DFT results

With HSE06+D3, we obtain for C₆H₁₆B₂Cl₄N₂ (P-1, no. 2) (+4.5% biaxial strain in the (001) plane) a lattice parameter along the a axis of 6.699 Å, a cell parameter along the b axis of 7.252 Å, a unit-cell parameter c of 7.671 Å, a density ρ of 1.458 g/cc, a mean nearest-neighbour distance of 1.248 Å and a d_min(C–first shell) of 1.084 Å.

With r2SCAN, we obtain for Ga₄BaO₇ (Pmn2₁, no. 31) (+1% biaxial strain in the (001) plane) a computed lowest direct bandgap of 3.391 eV.

Calculations on HgSrKSb (P-43m, no. 215) with HSE06 yield a computed E_gap of 1.42 eV.

Calculations on Fe₂USi₂ (I4/mmm, no. 139) (+2.25% biaxial strain in the (001) plane) with PBEsol yield a lowest ω_opt(Γ) (< 0 if imaginary) of 98.70 cm-1.

Measurements on unstrained AgAlO2 (R-3m) find an optical gap of 3.6 eV (powder, diffuse reflectance). With DSH, we obtain for delafossite AgAlO2 (R-3m) (+1.5% uniaxial strain along [11-20]) a computed E_gap of 3.32 eV.

With r²SCAN+D3(BJ), we obtain for AsP₃ (R3m, no. 160) (-1.5% biaxial strain in the (0001) plane) a strain along the (0001) plane normal of 14.48 %.

Measurements on AlH3 (R-3c) at ambient pressure find an optical gap of 3.72 eV (powder, UV-vis diffuse reflectance absorption edge). With r2SCAN, we obtain for AlH3 (R-3c) (at 5 GPa) a computed E_gap of 3.58 eV.

With HSE06+D3(BJ), we obtain for C₈H₆N₂O₂Te₄ (P-1, no. 2) (-1% biaxial strain in the (010) plane) a computed E_gap of 0.00 eV.

Calculations on Al₇LiSr₂ (P-4m2, no. 115) with MACE-MPA-0 (machine-learned potential) yield a C44 of 33.03 GPa, a Hill-averaged Poisson ratio of 0.252, a longitudinal wave velocity of the polycrystalline aggregate of 5.638 km s⁻¹, a transverse sound velocity v_t of the polycrystalline aggregate of 3.248 km s⁻¹ and a Debye temperature from elastic constants of 382.1 K.

Calculations on Mg2Cd2TeSe3 (Cm) with HSE06 yield an energy per atom referenced to the C2 atomic arrangement of 0.720 meV/atom.

With r2SCAN, we obtain for zinc-blende SiGe (F-43m, no. 216) a volume of 21.3 Å^3/atom.

Calculations on Mg2In4AlZnSn4 (I222) (-1% biaxial strain in the (010) plane) with r²SCAN+D3(BJ)+SOC yield a computed E_gap of 0.00 eV.

Calculations on C₁₀H₈ClP₃ (P-1, no. 2) with r²SCAN+rVV10 yield a computed E_gap of 2.01 eV.

With BEEF-vdW, we obtain for ZnCs₂Si (Cmcm, no. 63) (-1% biaxial strain in the (001) plane) an electron effective mass of 0.60 m_e.

Calculations on wurtzite mercury(II) sulfide with AM05 yield a ΔE relative to R3m of -0.50 meV/atom.

With PET-OMat-S (machine-learned potential), we obtain for AgZrSb (Pnma, no. 62) a lowest ω_opt(Γ) (< 0 if imaginary) of 42.17 cm-1.